Simulation summary

half-Heusler NbFeSb
functional: PET-OMat, Reuss's bound at 300 K, on a structure that the potential relaxed and DFT didn't
compression modulus: 151 GPa

tellurantimony (Sb2Te3)
functional: PBE0
compression modulus: 16 GPa
measured: bulk modulus 40 GPa (equation of state with B' = 4.0)

orthorhombic perovskite NaMnF3
functional: vdW-DF-cx
compression modulus: 61 GPa

α-quartz-type GaAsO4
functional: optB86b-vdW, Reuss's bound, as under hydrostatic pressure
compression modulus: 36 GPa

hcp Ru (P63/mmc)
functional: optB88-vdW
compression modulus: 313 GPa
measured: bulk modulus 348 GPa (hcp, powder, 300 K, diamond-anvil cell x-ray diffraction)

benitoite (BaTiSi3O9)
functional: optB86b-vdW
compression modulus: 115 GPa
measured: bulk modulus 117.9 GPa (benitoite, low-pressure hexagonal, single crystal, single-crystal X-ray diffraction compression)

gamma-Ge3N4 (Fd-3m)
functional: vdW-DF2
compression modulus: 165 GPa
measured: bulk modulus 322 GPa (laser ultrasonics)

goslarite (ZnSO4·7H2O)
functional: revPBE
compression modulus: 16 GPa

rhombohedral PdCrO2 (R-3m)
functional: revPBE
compression modulus: 157 GPa

wurtzite ZnO
functional: B3LYP
compression modulus: 137 GPa
measured: bulk modulus 143 GPa (wurtzite)

rock-salt SrSe
functional: optB88-vdW
compression modulus: 45 GPa
measured: bulk modulus 45.2 GPa (powder)

α-As2Te3 (C2/m)
functional: LAK
compression modulus: 18 GPa
measured: bulk modulus 24 GPa (powder, high-pressure X-ray diffraction)

tiemannite (HgSe)
functional: r2SCAN
compression modulus: 50 GPa
measured: bulk modulus 48.3 GPa

rock-salt LaTe (Fm-3m)
functional: rVV10
compression modulus: 55 GPa
measured: bulk modulus 55 GPa

hexagonal WB4 (P63/mmc)
functional: PBE+D3
compression modulus: 309 GPa
measured: WB4 (hexagonal hP10, P63/mmc): bulk modulus 262.5 GPa (single crystal, 295 K, single-crystal X-ray diffraction under pressure to 54 GPa)

Mn2SiO4 olivine
functional: B3LYP
compression modulus: 120 GPa
measured: bulk modulus 128.8 GPa (olivine, single crystal, 298 K, adiabatic, Hill average of single-crystal constants, resonance)